{"compound": "PdAuAgIn2", "space_group": "P3m1", "system": "on the lattice of NiAuAgIn2", "method": "r²SCAN", "nearest-neighbor distance averaged over all atoms [Å]": 2.716, "mean bond length between the Pd site and its 11 nearest neighbours [Å]": 2.854}
{"compound": "RuPdSi2", "space_group": "Fm-3m", "method": "r²SCAN", "average DOS within approximately ±0.2 eV of the Fermi level [states/eV per atom]": 0.859, "Fermi-surface average of v_F [10⁵ m/s]": 4.030, "unscreened plasma energy averaged over polarisation directions [eV]": 6.886, "bulk resistivity × MFP, directional mean [10⁻¹⁶ Ω m²]": 6.702}
{"compound": "Cu3GeS4", "space_group": "I-42m", "expt.": "Cu3GeS4 (C2/c): volume = 28.57 Å³/atom (296 K, diffraction)", "method": "SOGGA", "atomic volume [Å³/atom]": 17.4}
{"compound": "L12 FePt3", "space_group": "Pm-3m", "system": "+0.8% biaxial strain in the (001) plane", "method": "MEAM (force field)", "remark": "not the ground state", "lowest zone-center optical phonon frequency (negative if imaginary) [cm^-1]": 119.0}
{"compound": "Hf3TiCN2", "space_group": "I4mm", "method": "PBEsol", "electron-phonon resistivity at 300 K [micro-ohm cm]": 36.1}
{"compound": "InGa3P4", "space_group": "R3m", "method": "TASK", "calculated direct band gap [eV]": 2.002}
{"compound": "Cs5AgCl4", "space_group": "I4/mmm", "method": "PBEsol", "atomic volume [Å³/atom]": 42.6}
{"compound": "RbZnLuBr6", "space_group": "P312", "method": "PET-OMAD-S (machine-learned potential)", "lowest zone-center optical phonon frequency (negative if imaginary) [cm^-1]": 28.02}